Calculated properties

At the r²SCAN level, Ni2Ti (Fd-3m, #227) (uniaxially strained by +0.8% along [001]) shows a volume of 12.3 Å³ per atom. According to r²SCAN, HfMnAu4 (P4/mmm) (at 4 GPa) has a volume of 17.2 Å³ per atom. At the r2SCAN+D3(BJ)-ATM level, In7PAs6 (R3m, #160) (at p = 2 GPa) shows a volume of 26.9 Å³ per atom. According to rVV10, ThCaI4Br2 (C2, #5) has a volume of 41.3 Å³ per atom. At the r²SCAN level, Cu4MgP2 (P42/mnm, #136) (-0.8% (001) biaxial strain) shows a volume of 13.4 Å³ per atom. According to GFN1-xTB (tight binding), ordered In0.2Ga0.8P0.6As0.4 (R3m, #160) (uniaxially strained by +0.5% along [11-20]) has a volume of 23.5 Å³ per atom. At the MACE-MPA-0 (machine-learned potential) level, Ga2CaB2O7 (R32, #155) (at p = 2 GPa) shows a volume of 13.9 Å³ per atom. At the MACE-MPA-0 (machine-learned potential) level, AgNaS (P-6m2, #187) shows a volume of 22.5 Å³ per atom. At the r²SCAN level, ordered CdSiP1.5Sb0.5 (C2, #5) shows a volume of 23.3 Å³ per atom. According to SevenNet-0 (machine-learned potential), BaSr2AlO (P4/mmm) has a volume of 30.0 Å³ per atom. At the PBEsol level, YAgSn (F-43m) shows a volume of 24.4 Å³ per atom. At the AM05 level, Ti6Zr2HfCN2 (Cm, #8) shows a volume of 14.9 Å³ per atom. At the PBEsol level, ordered In0.5Al0.5As0.75Sb0.25 (R3m, #160) (uniaxially strained by +3% along [1-100]) shows a volume of 27.2 Å³ per atom. At the PBEsol level, Ti2BaN3 (Immm, #71) shows a volume of 13.0 Å³ per atom. At the r²SCAN level, AlCuIrZr (F-43m, #216) shows a volume of 15.5 Å³ per atom. In experiments on CuInSe2 (I-42d) at ambient pressure, the volume is 24.30 Å³/atom (293 K, diffraction). At the PET-OMat-S (machine-learned potential) level, chalcopyrite CuInSe2 (I-42d) (at 2 GPa) shows a volume of 24.5 Å³ per atom. At the LDA level, MgCd3SeTe3 (Pmm2) shows a volume of 30.8 Å³ per atom. At the PET-OMAD-S (machine-learned potential) level, PtAg3 (Pm-3m) shows a volume of 16.1 Å³ per atom. When AlZr3 (Pm-3m) is measured, the volume is 21.18 Å³/atom (diffraction). According to r2SCAN+D3(BJ), AlZr3 (Pmmn, #59) has a volume of 20.9 Å³ per atom. According to HSE06, ordered Rb0.75K0.25BrF (Amm2, #38) has a volume of 27.0 Å³ per atom. At the PET-MAD-S 1.6 (machine-learned potential) level, CaNa2SbH (P4/mmm, #123) shows a volume of 21.4 Å³ per atom. Experimentally, PtSc (Pm-3m) has a volume of 17.45 Å³/atom (diffraction). At the r²SCAN level, PtSc (Cmcm, #63) shows a volume of 18.6 Å³ per atom. At the HSE06 level, GaY2Si2 (C2/m, #12) shows a volume of 20.4 Å³ per atom. According to r2SCAN-L, Lu2SiSe (R-3m, #166) has a volume of 23.1 Å³ per atom. According to r2SCAN+rVV10, FeV2NbTi2 (C2/m, #12) (-4.5% (100) biaxial strain) has a volume of 14.2 Å³ per atom. In the lab, MgF2 (P42/mnm) shows a volume of 10.87 Å³/atom (diffraction). At the r²SCAN level, rutile MgF2 (P42/mnm) shows a volume of 10.7 Å³ per atom. According to PET-OMat-S+D3(BJ) (machine-learned potential), Li3ClI2 (Imm2, #44) (+1.5% (001) biaxial strain) has a volume of 26.7 Å³ per atom. According to PBEsol, GaAsSiO (P4/nmm, #129) has a volume of 17.1 Å³ per atom. According to r²SCAN, B7P2Bi3Sb2 (R3m) (at 2.5 GPa) has a volume of 16.9 Å³ per atom. At the PET-OMAD-S (machine-learned potential) level, Y2NBr3 (C2/m, #12) shows a volume of 26.1 Å³ per atom. According to PBEsol, Pt5Ag (C2/m, #12) has a volume of 15.2 Å³ per atom. At the SCAN+rVV10 level, Te2As2Se (C2/m, #12) shows a volume of 26.5 Å³ per atom.